Computed values

- Y₅CoAu₄ intermetallic [P4/mmm, No. 123]: DFT-PBEsol theoretical Eg 0.00 eV
- Ta₅Bi intermetallic [Cmmm, No. 65]: DFT-HSE06 theoretical Eg 0.00 eV
- TiNi₂Sb (titanium nickel antimonide) [Fm-3m, No. 225]: vdW-DF-C09 theoretical Eg 0.00 eV
- HfSn₂PtS₈ (hafnium tin platinum sulfide) [P2/m, No. 10], constrained to the HfSn₂PtSe₈ lattice: HSE06+D3(BJ) theoretical Eg 1.54 eV
- Sb₂Te₃ [R-3m, No. 166]: HSE12s theoretical Eg 0.00 eV [experiment: Sb2Te3 (tetradymite, R-3m): band gap 0.3 eV (298 K)]
- CaFeOTe [P2₁/m, No. 11], (001)-plane biaxial strain: +2%, cell clamped out of plane: PBEsol+DMFT theoretical Eg 1.80 eV
- Li₂ZnBr₂I₂ [P1, No. 1], uniaxial [010] strain of +2%: DFT-PBEsol theoretical Eg 3.38 eV
- Nb5Ni2 [I4/mmm], on the lattice of Nb5Pd2: DFT-HSE06 theoretical Eg 0.00 eV
- Mg₆SnO₈ (magnesium tin oxide) [Fm-3m, No. 225]: DFT-HSE06 theoretical Eg 5.61 eV
- Pb3ZnTaNbO9 [P3m1]: DD-PBE0 (remark: doubtful: the step to a band edge, which was taken from another method's bands, may not hold here) theoretical Eg 4.37 eV
- NdMgPO [R-3m, No. 166], ε_biax = -0.8% in the (11-20) plane: DFT-HSE06 theoretical Eg 2.56 eV
- Cd₂SnSSe₂ [P-3m1, No. 164], constrained to the Pb₂SnSSe₂ lattice: DFT-HSE06 theoretical Eg 0.58 eV
- hexagonal-diamond Ge [P63/mmc], +3% biaxial strain in the (11-20) plane: DFT-r2SCAN theoretical Eg 0.00 eV
- C₁₆H₄F₁₀N₄ [P-1, No. 2], under 1 GPa: r2SCAN+rVV10 theoretical Eg 2.19 eV
- BeHgPbSe₄ (beryllium mercury lead selenide) [Aem2, No. 39]: DFT-PBEsol theoretical Eg 0.00 eV
- HfPdFeGa intermetallic [I-4m2, No. 119], +2.4% shear deformation between [001] and [110]: PBEsol+DMFT theoretical Eg 0.00 eV
- Hf₄Ru₃Zn intermetallic [P4/mmm, No. 123]: HSE03+SOC theoretical Eg 0.00 eV
- MgBe₃S₃Se [Pmm2, No. 25], constrained to the CdBe₃S₃Se lattice: DFT-HSE06 theoretical Eg 3.73 eV
- MnFe3PtNi [Pmm2], at 2.5 GPa: DFT-PBEsol (remark: doubtful) theoretical Eg 0.00 eV
- Sn₃SbO₄F₃ [R3, No. 146]: DFT-HSE06 theoretical Eg 3.54 eV
- Eu₂Co₃RuSi₄ (europium cobalt ruthenium silicide) [C222, No. 21], uniaxially strained by +3% along [010], zero transverse strain: DFT-r2SCAN theoretical Eg 0.00 eV
- cubic CsPbCl₃ [Pm-3m, No. 221], uniaxial [110] strain of +2%: DFT (LDA) theoretical Eg 1.83 eV
- FeCoRuGe [R3m]: DFT-HSE06 theoretical Eg 0.00 eV
- Na₂O (sodium oxide) [Fd-3m, No. 227], (111)-plane biaxial strain: +2%, cell clamped out of plane: r2SCAN0 theoretical Eg 3.12 eV
- Zn3InAlSe6 [R3]: B3LYP theoretical Eg 2.59 eV
- C18H12N4 [P-1], +3% biaxial strain in the (001) plane: r2SCAN+D3(BJ) theoretical Eg 1.76 eV
- LiTiPb₂O₆ (lithium titanium lead oxide) [I4/m, No. 87]: DFT-HSE06 theoretical Eg 0.00 eV
- Mn3Ge [P63/mmc]: DFT-HSE06 theoretical Eg 0.00 eV [experiment: Mn3Ge (phase not stated): band gap 0 eV (a metal, no gap)]
- Ba₂OHI [P-1, No. 2], P-1 atomic arrangement with 57% mixed pairs: r2SCAN50 theoretical Eg 6.80 eV
- TaNbFe [Fmmm]: DFT (LDA) theoretical Eg 0.00 eV
- C40 CrSi₂ [P6₂22, No. 180], (0001)-plane biaxial strain: +1.5%, cell clamped out of plane: LC-ωPBE theoretical Eg 5.86 eV [experiment: unstrained CrSi2 (P6222): band gap 0.35 eV]
- Sc3Ru2Ga [P4/mmm], +2% biaxial strain in the (001) plane, other dimensions held: DFT-HSE06 theoretical Eg 0.00 eV